When trigonal GaB2NAs2 [P3m1, trigonal] (at 1.5 GPa) is calculated with PBEsol, the volume is 12.9 Å³ per atom.
We ran r2SCAN+rVV10 on MgMnCo2 [P4/mmm] and found that its volume is 12.4 Å³ per atom.
When cubic SrF2 [Fm-3m, cubic] (started as fluorite) is calculated with PBEsol, the volume is 16.0 Å³ per atom. Measurements on it find a volume of 16.26 Å³/atom (diffraction).
When PoTeSe4 [P2/m] is calculated with r2SCAN+D3(BJ), the volume is 28.5 Å³ per atom.
When orthorhombic HfSn2 [Cmcm, orthorhombic] is calculated with optPBE-vdW, the volume is 23.4 Å³ per atom.
When orthorhombic KYLuF7 [Amm2, orthorhombic] is calculated with PET-MAD-S 1.6+D3(BJ) (machine-learned potential), the volume is 16.3 Å³ per atom.
We ran HSE06 on hexagonal RhCu3 [P-6m2, hexagonal] and found that its volume is 12.5 Å³ per atom.
When CdZnS2 [R3m] is calculated with SG4, the volume is 21.9 Å³ per atom.
We ran PET-MAD-S 1.6+D3(BJ) (machine-learned potential) on stannite Ag2CdGeSe4 and found that its volume is 25.9 Å³ per atom.
When tetragonal Cs4Ca4SbPAs2 [I4mm, tetragonal] is calculated with PET-MAD-S 1.6 (machine-learned potential), the volume is 38.2 Å³ per atom.
When rhombohedral ordered In1.5Ga0.5O3 [R3, rhombohedral] is calculated with PBEsol, the volume is 11.9 Å³ per atom.
When La3TeS2 [P-3m1] is calculated with PBEsol, the volume is 27.0 Å³ per atom.
We ran r2SCAN on trigonal ordered ZnS0.5Te0.5 [P3m1, trigonal] and found that its volume is 23.9 Å³ per atom.
We ran MACE-MPA-0 (machine-learned potential) on monoclinic In2BNP2 [Cm, monoclinic] (-0.75% uniaxial strain along [001]) and found that its volume is 17.3 Å³ per atom.
We ran SCAN on hexagonal CdTe (-0.5% uniaxial strain along [0001]) and found that its volume is 34.8 Å³ per atom. Experimentally, unstrained CdTe (F-43m) has a volume of 34.01 Å³/atom (diffraction).
When tetragonal SnGe2SiO8 [P-4, tetragonal] is calculated with PBEsol, the volume is 16.9 Å³ per atom.